{"compound": "ScBiO4", "space_group": "Cmmm", "method": "MACE-MPA-0 (machine-learned potential)", "cell volume per atom [Å³/atom]": 13.5}
{"compound": "CaNi2Pd2Ga6", "space_group": "Amm2", "method": "HISS", "cell volume per atom [Å³/atom]": 15.7}
{"compound": "SrRh2Sn2", "space_group": "I4/mmm", "method": "r2SCAN+SOC", "cell volume per atom [Å³/atom]": 22.7}
{"compound": "BaSrGa4Te8", "space_group": "C222", "method": "PBEsol", "cell volume per atom [Å³/atom]": 32.9}
{"compound": "Li3TaO4", "space_group": "C2/m", "method": "SevenNet-l3i5 (machine-learned potential)", "cell volume per atom [Å³/atom]": 9.7, "observed": "Li3TaO4 (C2/c): volume 9.43 Å³/atom (293 K, diffraction)"}
{"compound": "CeAgCd2", "space_group": "Fm-3m", "method": "PET-OMat-S (machine-learned potential)", "cell volume per atom [Å³/atom]": 23.6}
{"compound": "NiAgCu5", "space_group": "I4mm", "method": "EAM (force field)", "cell volume per atom [Å³/atom]": 12.7}
{"compound": "zircon-type ScVO4", "space_group": "I41/amd", "method": "PET-MAD-S 1.6 (machine-learned potential)", "cell volume per atom [Å³/atom]": 11.8, "observed": "volume 11.72 Å³/atom (diffraction)"}
{"compound": "hexagonal-diamond Ge", "space_group": "P63/mmc", "method": "GFN1-xTB (tight binding)", "cell volume per atom [Å³/atom]": 24.3, "observed": "Ge (Fd-3m): volume 22.63 Å³/atom (diffraction)"}
{"compound": "CdSn5S6", "space_group": "C2/m", "method": "PBEsol", "cell volume per atom [Å³/atom]": 23.2}
{"compound": "FeCu2Pt2Pd4", "space_group": "Imm2", "method": "SevenNet-0 (machine-learned potential)", "cell volume per atom [Å³/atom]": 14.3}
{"compound": "TaNiGe", "space_group": "Pnma", "method": "r2SCAN", "cell volume per atom [Å³/atom]": 14.0}
{"compound": "YLuSi2", "space_group": "Pm", "method": "PBEsol", "cell volume per atom [Å³/atom]": 20.2}
{"compound": "MoW3Os2Te8", "space_group": "P1", "method": "PET-OMAD-S (machine-learned potential)", "cell volume per atom [Å³/atom]": 24.8}
{"compound": "Zr5SeO7", "space_group": "R3m", "method": "MACE-MPA-0 (machine-learned potential)", "remark": "doubtful: it relaxed to a cell whose proportions differ from the given one's by over 8%", "cell volume per atom [Å³/atom]": 14.5}
{"compound": "Ga12Sn3Sb6TeS2", "space_group": "Fmm2", "method": "MACE-MPA-0+D3(BJ) (machine-learned potential)", "cell volume per atom [Å³/atom]": 27.5}
{"compound": "IrCo2", "space_group": "C2/m", "method": "PBEsol", "cell volume per atom [Å³/atom]": 11.7}
{"compound": "Sc3Au4", "space_group": "I4/mmm", "method": "r2SCAN", "cell volume per atom [Å³/atom]": 19.4}
{"compound": "LuNbO4", "space_group": "C2/m", "method": "r2SCAN", "cell volume per atom [Å³/atom]": 14.8}
{"compound": "Fe3Ni2", "space_group": "Pmna", "method": "PET-OMat-S (machine-learned potential)", "cell volume per atom [Å³/atom]": 11.4}
{"compound": "TiAl3Cu12", "space_group": "Fmm2", "method": "r2SCAN", "cell volume per atom [Å³/atom]": 12.2}
{"compound": "ThCr2Si2-type RbCo2Se2", "method": "r2SCAN", "cell volume per atom [Å³/atom]": 21.9}
{"compound": "MgZn3SeTe3", "space_group": "Cm", "method": "PET-OMAD-S (machine-learned potential)", "cell volume per atom [Å³/atom]": 27.7}
{"compound": "Ba4Ru4As3P", "space_group": "I4mm", "method": "r2SCAN+SOC", "cell volume per atom [Å³/atom]": 28.8}